DFT results

[PBE] cubic Fe3CoN in Pm-3m: volume per atom = 10.7 Å3/atom
[r2SCAN+rVV10] KMo3As3 in P63/m: volume per atom = 22.8 Å3/atom
[r2SCAN+rVV10] rhombohedral Gd2Ta2C3 in R-3m: volume per atom = 15.2 Å3/atom
[r2SCAN+rVV10] hexagonal HfMo3Re3 in P-6m2: volume per atom = 16.2 Å3/atom
[r2SCAN] tetragonal Mn2Zr6N7 in P4/mmm: volume per atom = 12.4 Å3/atom
[r2SCAN] tetragonal Mg5PbBi2 in I-4m2: volume per atom = 29.5 Å3/atom
[r2SCAN] orthorhombic SrCaMo2O6 in Pmc21: volume per atom = 12.3 Å3/atom
[r2SCAN] orthorhombic W2CoNiSi2 in Ama2: volume per atom = 12.0 Å3/atom
[HSE06] ScO(OH) in Pmn21: volume per atom = 9.5 Å3/atom
[r2SCAN] trigonal Ag2TeI6 in P-31m: volume per atom = 36.2 Å3/atom
[r2SCAN+U] orthorhombic KWF6 in Immm: volume per atom = 23.4 Å3/atom
[r2SCAN] hexagonal MgNi3B2 in P6222: volume per atom = 9.8 Å3/atom
[r2SCAN] monoclinic KCuFe2Se4 in P2/c: volume per atom = 26.9 Å3/atom
[r2SCAN+rVV10] cubic RbGeI3 in Pm-3m: volume per atom = 40.0 Å3/atom [observed: volume = 43.07 Å³/atom (diffraction)]
[HSEsol] RbTlCl2 in P4/mmm: volume per atom = 33.4 Å3/atom
[r2SCAN+rVV10] monoclinic Ra3AsI3 in C2: volume per atom = 42.2 Å3/atom
[r2SCAN] monoclinic CdPdF4 in P21/c: volume per atom = 13.2 Å3/atom
[PBEsol] trigonal La6Ru3I2 in P-3m1: volume per atom = 29.9 Å3/atom
[r2SCAN+rVV10] tetragonal MgMn3Te4 in I-42m: volume per atom = 29.8 Å3/atom
[r2SCAN+rVV10] orthorhombic BaGeSb in Cmcm: volume per atom = 32.1 Å3/atom
[HSE06] orthorhombic CsCrCl3 in Cmcm: volume per atom = 29.8 Å3/atom [observed: CsCrCl3 (P63mc): volume = 28.38 Å³/atom (diffraction)]
[r2SCAN] hexagonal TlMo3Se3 in P63/m: volume per atom = 23.2 Å3/atom
[r2SCAN] CaThN2 in I41/amd: volume per atom = 16.7 Å3/atom
[r2SCAN+rVV10] Cs2PbCl6 in Fm-3m: volume per atom = 30.9 Å3/atom [observed: volume = 31.39 Å³/atom (diffraction)]